Calculations on melilite-type Ba₂CuGe₂O₇ with r2SCAN+U yield a lowest Γ-point optical vibrational wavenumber of 51 cm-1.

With r2SCAN meta-GGA, we obtain for the (111) surface of KC2O2N5 in P-1 a surface energy per unit area of 0.16 J/m^2.

Calculations on ordered MgTe₀.₅S₀.₅ in R3m with HSE06 hybrid DFT yield a calculated VBM–CBM gap of 2.36 eV.

When Ca3WO6 (P21/c) is measured, the band gap is 3.6 eV (powder, diffuse reflectance). With HSE06 hybrid DFT, we obtain for double perovskite Ca₃WO₆ a calculated minimum direct band gap of 4.90 eV and a calculated Eg (with SOC) of 4.65 eV.

With HSE06+D3, we obtain for HgZnTeS in R3m a calculated VBM–CBM gap of 0.63 eV.

Calculations on AgInGeS₄ in I4̄ with HSE06 hybrid DFT yield a HSE06 IIR of the most intense line of 588 km/mol per formula unit, a total IR intensity per unit volume (HSE06) of 11.48 km/mol per Å³, a HSE06 intensity of the strongest IR band as a share of the total IR intensity of 31 % and a HSE06 maximum zone-center phonon frequency without the non-analytical term correction of 388 cm-1.

With r2SCAN+rVV10, we obtain for Nb₆MoRu (101̄0) in R3̄m a surface energy per unit area of 3.05 J/m^2.

With r2SCAN meta-GGA, we obtain for Ce₂Co₃Ga₅ (101) in Ibam a surface energy per unit area of 1.13 J/m^2.